Calculated properties

DFT-PBEsol gives Gadox (Gd2O2S) ((11-20) in-plane biaxial strain of +2.25%) a maximum local spin moment of 6.779 Bohr magnetons, an energy difference ΔE with respect to the unstrained lattice of 10.17 meV per atom and an average in-plane stress (tensile positive) of 4.440 GPa. When unstrained Gd2O2S (P-3m1) is measured, the ordered moment is 6.78 μB (powder, for Gd, 1.8 K, magnetisation plateau above 12 T). DFT-HSE06 predicts that Ag2InGaSe4 (P-3m1, #164) has a computed direct band gap of 0.968 eV. Measurements on AgGa0.5In0.5Se2 (alloy, I-42d) find a band gap of 1.4 eV (optical transmission edge). LAK gives Ga7N2P5 (I-4m2) an E_f of -0.4 eV atom⁻¹. DFT-PBEsol gives Li2Sc2SiS6 (Cc, #9) a total (electronic + ionic) dielectric constant of 10. rev-vdW-DF2 predicts that NbSiSe (P4/nmm, #129) ((001) in-plane biaxial strain of +0.8%) has a density of states within about 0.2 eV of the Fermi energy of 0.461 states/eV per atom, an energy difference ΔE with respect to the unstrained lattice of 1.808 meV per atom and an average in-plane stress (tensile positive) of 1.956 GPa. DFT-HSE06 predicts that Hg2Cd3Se4Te (Imm2, #44) (biaxially strained by +2% in the (100) plane, cell otherwise fixed) has a computed energy band gap of 0.5 eV. DFT-r2SCAN gives GdMnRuPb2 (I-4m2) (remark: doubtful: it includes the strain energy of another functional's geometry) an E_f of 0.0 eV atom⁻¹. DFT-r2SCAN gives InTe (Fm-3m) (-1% uniaxial strain along [110]) a mass density of 6.674 g/cm^3, a mean nearest-neighbour (NN) spacing of 3.105 Å, a shortest Te nearest-neighbour distance of 3.105 Å, a longest Te–neighbour distance in the first coordination sphere of 3.128 Å and a mean lateral strain ε_lat of 0.352 %. Experimentally, unstrained InTe (tetragonal, I4/mcm) has a density of 6.29 g/cm³. DFT-PBEsol gives CsRbK2Pt2Te4 (C2, #5) ((010) in-plane biaxial strain of +0.5%) a volume per atom of 34 A^3/atom. DFT-PBEsol gives Heusler FeCo2Ge (Fm-3m) (-1% biaxial strain in the (001) plane) a total magnetic moment per atom of 1.3 Bohr magnetons per atom. As measured, unstrained FeCo2Ge (Fm-3m) has a saturation moment per atom of 1.427 μB (polycrystal, 1.8 K, VSM). GW (G₀W₀@PBEsol) predicts that Zn6STe5 (P3m1, #156) ((10-10) in-plane biaxial strain of +1.5%) has a computed energy band gap of 1.2 eV. PET-OMat-S (machine-learned potential) predicts that Cd5SnS5Se (Pm, #6) has a wavenumber of the lowest-lying optical phonon at the Brillouin zone centre (negative if imaginary) of 37.58 cm^-1. DFT-PBEsol predicts that Mg4Au3Ga (R-3m, #166) has a bulk modulus of 81 GPa. DFT (LDA) predicts that AsSe2 (R-3m) (remark: doubtful: it includes the strain energy of another functional's geometry) has an E_f of 0.0 eV atom⁻¹. DFT-r2SCAN gives Cu2C2N2SeS (P3m1, #156) an E_f of 0.2 eV atom⁻¹. HISS gives Cu3Au-type TiIr3 (pressure: 2 GPa) a volume per atom of 14 A^3/atom. When TiIr3 (Pm-3m) at ambient pressure is measured, the volume is 14.21 Å³/atom (diffraction). DFT-PBEsol predicts that RuBi2O6 (C2/m, #12) ((100) in-plane biaxial strain of +0.8%) has a computed energy band gap of 0.0 eV. PET-OMAD-S (machine-learned potential) gives scandium digermanide (Cmcm, #63) ((001) in-plane biaxial strain of -2.4%) an energy difference ΔE with respect to the unstrained lattice of 9.505 meV per atom and an average in-plane stress (tensile positive) of -3.780 GPa. DFT-r2SCAN predicts that Ga5N2P2Sb (I-4m2, #119) has a volume per atom of 18 A^3/atom. DFT-PBEsol predicts that W5Te8 (C2/m, #12) (+1.5% [001] uniaxial strain, lateral dimensions fixed) has a computed energy band gap of 0.0 eV. DFT-r2SCAN predicts that Au4In3Sb (Cmmm, #65) (remark: doubtful: the cells may differ in a second way, such as a distortion that only some of them made, so their differences needn't come from the stated change) has an energy relative to the ordered I4/mmm structure of 9.066 meV per atom. DFT-r2SCAN predicts that TaNb3Fe8 (R3m, #160) (non-spin-polarized) has an a-axis length of 4.729 Å, a lattice parameter c of 23.15 Å, a mass density of 10.07 g/cm^3 and a mean nearest-neighbour (NN) spacing of 2.496 Å. DFT-PBEsol predicts that LaOsSbO6 (P312, #149) (remark: without LO-TO splitting) has a top zone-centre optical mode of 685 cm^-1. DFT-HSE06 predicts that ZrCu4Al8 (I4/mmm) has a density of states within about 0.4 eV of the Fermi energy of 0.275 states/eV per atom.